Within r²SCAN+rVV10, Fe2CoPd3 (P2/m) is found to have a volume per atom of 13.4 Å³/atom.
Within SG4, Sr2CaMgO4 (I-4m2) is found to have a volume per atom of 14.4 Å³/atom.
Within r2SCAN, CsNaK4I6 (C2/m) is found to have a volume per atom of 45.1 Å³/atom.
When Li2ZnBr4 (Pnma) is measured, the volume is 24.79 Å³/atom (diffraction). Within LDA, Li2ZnBr4 (I-4) is found to have a volume per atom of 24.5 Å³/atom.
Within HSE06+D3(BJ), Cu2SiO3 (Cmc2_1) (ε_biax = -1.6% in the (100) plane) is found to have a volume per atom of 12.4 Å³/atom.
Experiment gives SrLiAs (Pnma) a volume of 23.13 Å³/atom (295 K, diffraction). SrLiAs (P6_3/mmc) was studied in r2SCAN, where its volume per atom equals 23.8 Å³/atom.
ZnMoN2 (P6_3/mmc) (ε_biax = +0.75% in the (10-10) plane) was studied in AM05, where its volume per atom equals 9.7 Å³/atom.
PbSi3 (P-4m2) was studied in PET-OMAD-S (machine-learned potential), where its volume per atom equals 24.2 Å³/atom.
Sb3Se2 (R-3m) was studied in r2SCAN, where its volume per atom equals 28.5 Å³/atom.
Experimentally, unstrained MgO (Fm-3m) has a volume of 9.34 Å³/atom (296 K, diffraction). MgO (P42/mnm) (-1.5% uniaxial strain along [110]) was studied in PBEsol, where its volume per atom equals 12.3 Å³/atom.
Mg4PdAl (I422) was studied in LDA, where its volume per atom equals 18.8 Å³/atom.
Within MACE-MPA-0+D3(BJ) (machine-learned potential), Bi3SbO2S4 (Cm) is found to have a volume per atom of 22.0 Å³/atom.
Within SevenNet-0 (machine-learned potential), AlNbO4 (Pnc2) (under uniaxial strain of +1.6% in the [100] direction) is found to have a volume per atom of 10.6 Å³/atom.
Al2PSb (P3m1) was studied in HSE06, where its volume per atom equals 24.6 Å³/atom.
Within PBEsol, Rb2CdF4 (I4/mmm) (+0.8% biaxial strain in the (001) plane) is found to have a volume per atom of 19.4 Å³/atom.
LiLaNCl (R3m) was studied in r2SCAN, where its volume per atom equals 20.0 Å³/atom.
W2CrMo3 (Amm2) was studied in r2SCAN, where its volume per atom equals 15.1 Å³/atom.
Within PBEsol, TaRh2 (Cmcm) is found to have a volume per atom of 14.8 Å³/atom.
Fe7Pd (R-3m) was studied in PBEsol, where its volume per atom equals 11.7 Å³/atom.
SrIn5 (P6/mmm) was studied in r2SCAN, where its volume per atom equals 27.7 Å³/atom.
RbBaBi (P63/mmc) was studied in LAK, where its volume per atom equals 44.6 Å³/atom.
Within SG4, La3In2 (Immm) is found to have a volume per atom of 30.5 Å³/atom.
Within r²SCAN+rVV10, Ni4InSb (C2/m) is found to have a volume per atom of 13.5 Å³/atom.
La3SnO (Pm-3m) (ε_biax = -1.6% in the (001) plane) was studied in AM05, where its volume per atom equals 24.3 Å³/atom.
In the lab, unstrained HgS (P3221) shows a volume of 23.55 Å³/atom (diffraction). Within r²SCAN+rVV10, cinnabar (HgS) (P3_221) (under uniaxial strain of -0.75% in the [0001] direction) is found to have a volume per atom of 24.0 Å³/atom.
Within HSE06, Ga4NP2As (R3m) is found to have a volume per atom of 18.6 Å³/atom.
Within r2SCAN, MnCu4In (F-43m) (under uniaxial strain of +2% in the [110] direction) is found to have a volume per atom of 13.9 Å³/atom.
MgTiN2 (R-3m) was studied in B1WC, where its volume per atom equals 9.6 Å³/atom.
Th4N4I3Br (I4mm) was studied in PET-MAD-S 1.6 (machine-learned potential), where its volume per atom equals 26.6 Å³/atom.
Within BEEF-vdW, Ge2SSe2Te (P3m1) (remark: doubtful: it relaxed to a cell whose proportions differ from the given one's by over 8%) is found to have a volume per atom of 25.8 Å³/atom.
MoAl2 (P4/mmm) was studied in MACE-MPA-0 (machine-learned potential), where its volume per atom equals 19.1 Å³/atom.
Within LDA, PtO2 (P6_3mc) (ε_biax = +2% in the (0001) plane) is found to have a volume per atom of 11.3 Å³/atom.